MACE-MPA-0 (machine-learned potential) gives PbSnSSe (space group P4/mmm) (remark: without LO-TO splitting) a highest zone-center phonon of 101 cm-1.

PBEsol gives Os (space group P63/mmc) (+2.25% biaxial strain in the (0001) plane) (remark: without LO-TO splitting) a highest zone-center phonon of 225 cm-1.

PBEsol gives rutile MnF2 (space group P42/mnm) (+3.6% biaxial strain in the (001) plane) (remark: not the ground state; without LO-TO splitting) a highest zone-center phonon of 428 cm-1. In experiments on unstrained MnF2 (P42/mnm), the highest zone-centre phonon is 476 cm⁻¹ (polarized Raman scattering at room temperature).

PBE predicts that rhombohedral sodium lanthanum oxide (space group R-3m, rhombohedral) (remark: doubtful; without LO-TO splitting) has a highest zone-center phonon of 413 cm-1.

rSCAN predicts that B2 HfRu (space group Pm-3m) (remark: without LO-TO splitting) has a highest zone-center phonon of 168 cm-1.

MACE-MPA-0 (machine-learned potential) gives orthorhombic Sn2LaLiO6 (space group Pmm2, orthorhombic) (remark: without LO-TO splitting) a highest zone-center phonon of 723 cm-1.

PBE predicts that trigonal SnGaCaH (space group P3m1, trigonal) (remark: without LO-TO splitting) has a highest zone-center phonon of 1222 cm-1.

LDA gives a two-dimensional (2D) nanosheet of zirconium disulphide (+1.5% uniaxial strain along the shortest lattice vector) (remark: without LO-TO splitting) a highest zone-center phonon of 341 cm-1.